* LiLa<sub>2</sub>AgO<sub>2</sub>S<sub>2</sub> (P-4m2): r2SCAN meta-GGA volume per atom 18.2 A^3/atom
* Li3CoC4 (Immm): GGA-PBEsol magnetic moment per atom 0.02 Bohr magnetons per atom
* YSF (P4/nmm), on the lattice of NdSF: r2SCAN meta-GGA median energy of optical transitions 6.173 eV
* Mn-Nb-Cd compound Mn<sub>3</sub>NbCd<sub>8</sub> (P3m1), at 10 GPa: r2SCAN meta-GGA density of electronic states g(E) within roughly 0.4 eV on either side of the Fermi level 0.421 states/eV per atom, DOS spin polarization near E<sub>F</sub> -13.84 %, largest local spin magnetic moment μ<sub>spin</sub> 4.131 μ_B
* Ta-Pd-Zn compound TaPd<sub>5</sub>Zn<sub>4</sub> (P4/mmm): r2SCAN-L density of electronic states g(E) within roughly 0.2 eV on either side of the Fermi level 0.341 states/eV per atom
* Si<sub>2</sub>H<sub>2</sub>Cl<sub>4</sub> (P2<sub>1</sub>/c): r2SCAN+D3(BJ) volume per atom 23.0 A^3/atom
* V-Mn-Ir-Ni compound VMnIrNi (Pmmm): PET-OMat-S (machine-learned potential) Hill-averaged shear modulus G<sub>H</sub> 115.5 GPa, Young's modulus E in the Hill approximation 276.1 GPa, Poisson's ratio from the Hill-averaged bulk and shear moduli 0.195, polycrystalline longitudinal sound velocity 5.074 km s⁻¹, speed of sound (shear waves, polycrystal) 3.124 km s⁻¹, Debye characteristic temperature from elastic data 442.1 K
* ScTiNi (Pnma): DFT-LDA heat of formation -0.38 eV per atom
* InGaSSe2 (P3m1): optB88-vdW (remark: doubtful: it includes the strain energy of another functional's geometry) heat of formation -0.53 eV per atom
* Ga<sub>3</sub>Al<sub>4</sub>As<sub>6</sub>Sb (Imm2): r2SCAN+rVV10 theoretical min. direct gap 1.135 eV
* Zr4PbCdC2 (P-6m2): r2SCAN meta-GGA theoretical bandgap energy 0.00 eV
* C<sub>2</sub>H<sub>3</sub>AuClN (P2<sub>1</sub>/m), at 1 GPa: r2SCAN+D3(BJ)+SOC volume per atom 12.8 A^3/atom
* Ti-Al-Cu compound TiAl<sub>3</sub>Cu<sub>12</sub> (Fmm2), +1% uniaxial strain along [100]: r2SCAN meta-GGA maximum first-shell bond length around copper 2.664 Å, mean ε<sub>trans</sub> -0.234 %
* Ti-Nb-Co compound Ti<sub>4</sub>NbCo<sub>5</sub> (P4/mmm): SevenNet-0 (machine-learned potential) heat of formation -0.36 eV per atom
* Zn3AsCl3 (Pm): GGA-PBEsol heat of formation -0.78 eV per atom
* yttrium zinc platinum oxide Y<sub>2</sub>ZnPtO<sub>6</sub> (C2/m): MACE-MPA-0 (machine-learned potential) (remark: without LO-TO splitting) highest phonon wavenumber at q = 0 (without LO–TO splitting) 618 1/cm
* scandium uranium oxide Sc<sub>6</sub>UO<sub>12</sub> (R-3): GGA-PBEsol bulk modulus B 166 GPa
* calcium tin cadmium oxide CaSn<sub>2</sub>Cd<sub>3</sub>O<sub>6</sub> (P4mm): DFT-LDA density of electronic states g(E) within roughly 0.4 eV on either side of the Fermi level 0.128 states/eV per atom
* scandium lithium hafnium selenide ScLiHfSe<sub>4</sub> (Imma): r2SCAN meta-GGA directionally averaged hole effective mass (harmonic mean) 0.395 m0
* Al<sub>3</sub>PO<sub>7</sub> (R3m): GW (G0W0@HSE06) theoretical min. direct gap 8.922 eV
* lanthanum nickel aluminum germanide La<sub>2</sub>NiAl<sub>4</sub>Ge<sub>2</sub> (I4/mmm), +2.4% biaxial strain in the (100) plane: r2SCAN meta-GGA volume per atom 20.8 A^3/atom
* strontium zinc antimonide SrZn<sub>2</sub>Sb<sub>2</sub> (P-3m1), +2.4% uniaxial strain along [1-100]: PET-MAD-S 1.6 (machine-learned potential) volume per atom 27.5 A^3/atom [experiment: unstrained SrZn2Sb2 (P-3m1): volume 27.06 Å³/atom (diffraction)]
* Ga<sub>5</sub>AlN<sub>3</sub>As<sub>3</sub> (P3m1), -1.2% biaxial strain in the (0001) plane: BEEF-vdW density of electronic states g(E) within roughly 0.4 eV on either side of the Fermi level 0.118 states/eV per atom
* sodium lanthanum zirconium oxide NaLaZr<sub>2</sub>O<sub>6</sub> (R3), -0.75% uniaxial strain along [1-100]: HSE06 hybrid DFT mean ε<sub>trans</sub> 0.244 %